First-principles data

We ran PBEsol on monoclinic Ta2Li in P2_1/m, No. 11 (remark: without LO-TO splitting) and found that its highest-frequency Γ mode without LO–TO splitting is 390 cm⁻¹. As measured, BaSi2 (orthorhombic, Pnma) has a highest zone-centre phonon of 486 cm⁻¹ (film, Raman microscopy). We ran r2SCAN on cubic barium disilicide in P4_332, No. 212 (remark: without LO-TO splitting) and found that its highest-frequency Γ mode without LO–TO splitting is 351 cm⁻¹. We ran PBEsol on orthorhombic MgYGaSn in Pmmm, No. 47 (remark: without LO-TO splitting) and found that its highest-frequency Γ mode without LO–TO splitting is 255 cm⁻¹. We ran r2SCAN+D3(BJ) on monoclinic AsSeBr in P2_1/m, No. 11 (remark: without LO-TO splitting) and found that its highest-frequency Γ mode without LO–TO splitting is 261 cm⁻¹.